First-principles data

Cr2MoN3 [P-62m] (P-62m order with 42% unlike pairs) was studied in DFT-r2SCAN (remark: doubtful: it includes the strain energy of another functional's geometry), where its formation energy equals -0.53 eV atom⁻¹. MoSeTe [P-3m1] was studied in DFT-PBE (remark: doubtful: it includes the strain energy of another functional's geometry), where its formation energy equals -0.37 eV atom⁻¹. GeSb2Te4 [I-4m2] was studied in DFT (LDA), where its formation energy equals 0.03 eV atom⁻¹. Measurements on GeSb2Te4 (layered tetradymite-like, R-3m) find a formation enthalpy of -79.14 kJ/mol (298 K, silver-saturated, extrapolated from 455-505 K, EMF of galvanic cells). Within MACE-MPA-0+D3(BJ) (machine-learned potential), beta-silicon nitride (starting from the P63 structure) is found to have a formation energy of -1.29 eV atom⁻¹. Measurements on it find a formation enthalpy of -828 kJ/mol (powder, 298.15 K, fluorine combustion calorimetry). MnPtPdNi [Pmmm] was studied in DFT (LDA) (remark: doubtful: it includes the strain energy of another functional's geometry), where its formation energy equals -0.06 eV atom⁻¹. Within DFT-PBEsol, Sn2GeSiSe8 [Cmm2] is found to have a formation energy of -0.08 eV atom⁻¹. Within DFT-PBE, Zr4MnP [P4/mcc] is found to have a formation energy of -0.51 eV atom⁻¹. GeSn2N4 [Pm] was studied in PET-OMat-S (machine-learned potential), where its formation energy equals 0.20 eV atom⁻¹. In3Ga3As5Sb [Cm] was studied in PET-MAD-S 1.6 (machine-learned potential), where its formation energy equals -0.35 eV atom⁻¹. Within DFT-PBEsol, Li2SbBiO6 [R3] is found to have a formation energy of -1.53 eV atom⁻¹. SnSi3C2Ge2 [Cm] was studied in MACE-MPA-0 (machine-learned potential), where its formation energy equals 0.23 eV atom⁻¹. Within PET-OMat-S (machine-learned potential), CuZnNI [R3m] is found to have a formation energy of 0.42 eV atom⁻¹. ZnSiCl6 [P3] was studied in PET-MAD-S 1.6 (machine-learned potential), where its formation energy equals -1.13 eV atom⁻¹. Within DFT-PBEsol, Au2Si [P63/mmc] is found to have a formation energy of 0.16 eV atom⁻¹. Within DFT-PBEsol, dicobalt arsenide [P4/nmm] is found to have a formation energy of -0.15 eV atom⁻¹. Measurements on Co2As (phase not stated) find a formation enthalpy of -13.5 kcal/mol (298 K). Within PW91, NbGe2 [Pnma] (remark: doubtful: it includes the strain energy of another functional's geometry) is found to have a formation energy of -0.24 eV atom⁻¹. In experiments on NbGe2 (P6222), the formation enthalpy is -20.8 kcal/mol, or -0.301 eV/atom (298 K).